{"compound": "AlGa3Se3Te", "space_group": "P3m1", "system": "+1% (0001) biaxial strain", "method": "rev-vdW-DF2", "calculated band gap [eV]": 0.21}
{"compound": "silver tetracyanoborate", "space_group": "P-43m", "system": "+1.6% (001) biaxial strain", "method": "r2SCAN meta-GGA", "calculated band gap [eV]": 4.46}
{"compound": "Ir3Pt4RhZn4Zr4", "space_group": "P-43m", "method": "r2SCAN meta-GGA", "calculated band gap [eV]": 0.00}
{"compound": "Mn4Co8ZnIn3", "space_group": "Pm-3m", "system": "-1% biaxial strain in the (110) plane", "method": "PBEsol+DMFT", "calculated band gap [eV]": 0.00}
{"compound": "IrNi4", "space_group": "I4/mmm", "method": "HSE12s", "calculated band gap [eV]": 0.00}
{"compound": "BrFGe", "space_group": "P2_1/m", "method": "TASK", "calculated band gap [eV]": 3.42}
{"compound": "K2NiF4-type calcium orthogermanate", "space_group": "I4/mmm", "method": "r2SCAN meta-GGA", "calculated band gap [eV]": 3.92}
{"compound": "Mo2O8PbSr", "space_group": "I-4", "system": "+0.8% strain applied along the [001] axis", "method": "RS-DDH", "calculated band gap [eV]": 5.01}
{"compound": "C4H3N3", "space_group": "Pc", "system": "+1.5% uniaxial strain along [001]", "method": "DD-r2SCANH", "calculated band gap [eV]": 7.28}
{"compound": "perovskite bismuth indate", "space_group": "Pna2_1", "system": "+2.25% biaxial (100) strain at constant perpendicular cell length", "method": "r2SCAN meta-GGA", "calculated band gap [eV]": 3.45}
{"compound": "Al2Ge2O7", "space_group": "C2/c", "method": "mBEEF", "calculated band gap [eV]": 4.41}
{"compound": "Hf2NbS8Zr", "space_group": "P3m1", "system": "-0.8% strain applied along the [1-100] axis", "method": "HSE06+D3(BJ)", "calculated band gap [eV]": 0.00}
{"compound": "FPS3", "space_group": "Pc", "system": "+3.6% biaxial (100) strain at constant perpendicular cell length", "method": "PBEsol+D3", "calculated band gap [eV]": 2.23}
{"compound": "TiRhCu2", "space_group": "I4/mmm", "system": "+3% uniaxial strain along [100]", "method": "r2SCAN meta-GGA", "calculated band gap [eV]": 0.00}
{"compound": "ε-tantalum nitride", "space_group": "P-62m", "system": "+1% strain applied along the [1-100] axis", "method": "HSE06 hybrid DFT", "calculated band gap [eV]": 0.00, "lab value": "unstrained TaN (ε, hexagonal, P-62m): band gap = 0 eV (a metal, no gap)"}
{"compound": "Ag2BaO3SeSi", "space_group": "Cmm2", "system": "-1% (100) biaxial strain", "method": "revPBE0", "calculated band gap [eV]": 2.23}
{"compound": "Cd3Mg2SSe4", "space_group": "R3m", "method": "HSE06 hybrid DFT", "calculated band gap [eV]": 1.99}
{"compound": "Ba3Tb2O5Cl2", "space_group": "I4/mmm", "system": "-1.2% biaxial strain in the (110) plane", "method": "HSEsol", "remark": "doubtful: the k-points may have missed a band edge, or a crossing of bands", "calculated band gap [eV]": 3.30}
{"compound": "I4MgV", "space_group": "C2/m", "system": "uud spin arrangement", "method": "TPSSh", "calculated band gap [eV]": 2.87}
{"compound": "Cd4MgS3Te2", "space_group": "R3m", "system": "+1.5% strain applied along the [0001] axis", "method": "HSE06 hybrid DFT", "calculated band gap [eV]": 0.94}
{"compound": "B2Co3Sc", "space_group": "P6/mmm", "system": "sheared by +2.25% between the [11-20] and [0001] axes", "method": "DFT (PBEsol)", "calculated band gap [eV]": 0.00}
{"compound": "Ag2NiGeSe4", "space_group": "I-4", "system": "spins alternating (110) planes", "method": "DFT (PBEsol)", "calculated band gap [eV]": 0.00}
{"compound": "Co6Cu2IrRu6", "space_group": "Cm", "system": "uniaxially strained by +1.6% along [001], zero transverse strain", "method": "HISS", "remark": "not the ground state", "calculated band gap [eV]": 0.00}
{"compound": "Mg2PbTe4Zn", "space_group": "Cm", "system": "same cell size and shape as Mg2CdZnTe4", "method": "vdW-DF-cx", "calculated band gap [eV]": 0.75}
{"compound": "AuGa2LaPt", "space_group": "P4/nmm", "method": "HSE06 hybrid DFT", "calculated band gap [eV]": 0.00}
{"compound": "CuGa2NiZn4", "space_group": "P4/mmm", "method": "r2SCAN meta-GGA", "calculated band gap [eV]": 0.00}
{"compound": "Cu2NiO4Sn", "space_group": "P2/m", "system": "90° spiral magnetic order", "method": "HSEsol", "remark": "doubtful: the k-points may have missed a band edge, or a crossing of bands", "calculated band gap [eV]": 1.96}
{"compound": "Ca2BiSbO6", "space_group": "C2/m", "method": "DFT (PBEsol)", "calculated band gap [eV]": 2.18}
{"compound": "C22H10Cl4N2", "space_group": "P-1", "system": "3 GPa", "method": "GW (G0W0@r2SCAN)", "calculated band gap [eV]": 2.93}
{"compound": "C40 titanium disilicide", "system": "4.5 GPa", "method": "HSE06 hybrid DFT", "calculated band gap [eV]": 0.00, "lab value": "TiSi2 (Fddd) at ambient pressure: band gap = 0 eV (a metal, no gap)"}
{"compound": "Ga2Lu6N", "space_group": "Fm-3m", "method": "mTASK", "calculated band gap [eV]": 0.00}
{"compound": "Ir3V2Zn", "space_group": "P4/mmm", "system": "3 GPa", "method": "PBEsol+DMFT", "calculated band gap [eV]": 0.00}